DFT results

formula  space group  system  functional  remark  work function [eV]  lab value
NiCoSi4  P4/nmm, No. 129  (100) surface, 3.8 Å slab  DFT-PBEsol  -  4.73  -
Sn2Au  I4/mmm, No. 139  (001) surface, 12.9 Å slab  DFT-PBEsol  -  4.34  -
ThRu2Ge2  I4/mmm  (100) surface, 8.5 Å film  DFT-PBEsol  -  4.29  -
AlNiLaSb  Pmn21, No. 31  (100) surface, 8.5 Å slab  DFT-PBE  doubtful  3.80  -
ThGaSi  I-4m2  (100) surface, 4.2 Å film  DFT-PBEsol  -  3.74  -
TaS2  R-3m  sheet, 3 layers  PBE+D3(BJ)  -  5.10  TaS2 (P63/mmc): work function 5.6 eV
PdBi  P63/mmc, No. 194  (10-10) surface, 11.1 Å slab  DFT-PBEsol  -  4.26  -
Ga3Ge2  R-3m, No. 166  (10-11) surface, 7.9 Å slab  DFT (r2SCAN)  -  4.24  -